Calculations on Hf<sub>3</sub>V<sub>2</sub>CN<sub>4</sub> (P3m1) (lattice parameters set to Nb<sub>3</sub>V<sub>2</sub>CN<sub>4</sub> values) with optB86b-vdW yield a computed band gap of 0.0 eV.
With r2SCAN meta-GGA, we obtain for Al<sub>3</sub>PSb<sub>2</sub> (I-4m2) (-4.5% isotropic strain within the (001) plane) a strain normal to the (001) plane of 4.190 %.
Calculations on hexagonal boron nitride ([11-20]–[1-100] shear strain: +4.5%) with rVV10 (remark: without LO-TO splitting) yield a highest zone-center phonon of 1351 cm-1. In experiments on unstrained BN (hexagonal, AA' stacking, P63/mmc), the highest zone-centre phonon is 1366 cm⁻¹ (Raman spectroscopy).
Calculations on diiron silicide (P-3m1) (+0.5% isotropic strain within the (0001) plane) with WC yield a density of states within about 0.2 eV of the Fermi level of 0.561 states/eV per atom, a spin polarisation near the Fermi level of 57.38 % and a largest spin moment on one atom of 2.519 μB.
Calculations on Ti3Cr2 (R-3m) with DFT-LDA yield a volume of 14 Å³/atom.
With GLLB-SC, we obtain for Rb<sub>3</sub>Al<sub>2</sub>GaBi<sub>3</sub>H<sub>3</sub> (R3) a computed band gap of 1.0 eV.
With optB88-vdW, we obtain for Mo<sub>3</sub>RuCN<sub>3</sub> (Pm) a density of states within about 0.2 eV of the Fermi level of 0.384 states/eV per atom.
Calculations on ScCo2Sn (Fm-3m) (at 20 GPa) with r2SCAN meta-GGA (remark: without LO-TO splitting) yield a highest zone-center phonon of 314 cm-1.
Calculations on magnesium germanium nitride (R-3m) (-1% isotropic strain within the (10-10) plane) with r2SCANh yield a computed smallest direct gap of 4.349 eV. Experiment gives MgGeN2 (Pna21) a band gap of 4.28 eV (film, optical transmittance).
With TM, we obtain for HfPtZn2 (F-43m) a computed band gap of 0.0 eV.
With DFT-LDA, we obtain for zinc (Fm-3m) (remark: doubtful) a mean Fermi velocity of 13.61 10⁵ m/s and an energy relative to the hcp structure of 38.98 meV/atom.
Calculations on Ba<sub>2</sub>YAu<sub>5</sub>S<sub>6</sub> (C2/m) with r2SCAN meta-GGA (remark: without LO-TO splitting) yield a highest zone-center phonon of 319 cm-1.
Calculations on Ca<sub>2</sub>AlGaSb<sub>2</sub>O<sub>10</sub> (C2) with r2SCAN meta-GGA (remark: doubtful) yield a hole mass (harmonic mean over directions) of 2.204 m_e.
Calculations on MgMn<sub>2</sub>HgTe<sub>4</sub> (Pm) with rSCAN (remark: not the ground state) yield a magnetic moment of 1.2 μB/atom.
Calculations on SrMgPt2Al (I-4m2) with optPBE-vdW yield a lowest optical phonon at the zone centre (negative if imaginary) of 87.55 cm⁻¹.
With r2SCAN meta-GGA, we obtain for Pt3Pd3Ag3InGa2 (Cmm2) a longitudinal speed of sound in a polycrystal of 4.068 km/s, a transverse speed of sound in a polycrystal of 1.880 km/s and an elastic Debye temperature of 251.2 K.
With optB88-vdW, we obtain for MgCd5S2Te4 (P3m1) (remark: doubtful: the cell isn't fully relaxed) a computed smallest direct gap of 0.084 eV.
Calculations on TaWCu<sub>2</sub> (Pm) with HSE06 hybrid DFT yield a transverse speed of sound in a polycrystal of 1.846 km/s and an elastic Debye temperature of 255.2 K.
With RPA@r2SCAN, we obtain for CaAlNO (Pmc21) a formation energy of -2.2 eV/atom.
Calculations on ordered Ba<sub>0.5</sub>Sr<sub>0.5</sub>Cu (P4/mmm) with r2SCAN meta-GGA yield a volume of 28 Å³/atom.
With BEEF-vdW, we obtain for ordered PbS<sub>0.5</sub>Se<sub>0.5</sub> (I4<sub>1</sub>/amd) a lowest optical phonon at the zone centre (negative if imaginary) of -31.66 cm⁻¹.
With PET-OMAD-S (machine-learned potential), we obtain for Sn<sub>4</sub>P<sub>5</sub>N<sub>3</sub> (R3) a formation energy of 0.1 eV/atom.
Calculations on YGa2 (P63/mmc) (on the lattice of CaGa2) with DFT (PBEsol) yield a resistivity times mean free path, ρλ (in the basal plane) of 15.88 10⁻¹⁶ Ω m² and a resistivity times mean free path, ρλ (along c) of 11.88 10⁻¹⁶ Ω m².
With SevenNet-0 (machine-learned potential), we obtain for Ru4Cu3NiP4 (P-43m) a formation energy of -0.3 eV/atom.
Calculations on RuAl2 (Fddd) (+1% biaxial strain in the (100) plane) with DFT (PBEsol) (remark: without LO-TO splitting) yield a highest zone-center phonon of 461 cm-1.
Calculations on Al<sub>3</sub>BP<sub>4</sub> (Amm2) with WC yield a computed band gap of 0.9 eV.
With SevenNet-0 (machine-learned potential), we obtain for AgInSTe (I212121) a bulk modulus of 38 GPa.
With DFT (PBEsol), we obtain for FeCoPt2Ni4 (C222) a volume of 12 Å³/atom.
With HSE06 hybrid DFT, we obtain for YLuAgO<sub>2</sub> (I4mm) a lowest optical phonon at the zone centre (negative if imaginary) of 67.99 cm⁻¹.
Calculations on N<sub>2</sub>S<sub>3</sub>O<sub>2</sub> (C2/c) (under 4 GPa pressure) with r2SCAN+D3(BJ) (remark: without LO-TO splitting) yield a highest zone-center phonon of 1206 cm-1.
Calculations on MnMoF<sub>6</sub> (R-3) with r2SCAN meta-GGA yield a volume of 14 Å³/atom.
Calculations on Fe<sub>3</sub>PdO (Pm-3m) with HSE12 yield a magnetic moment of 2.1 μB/atom.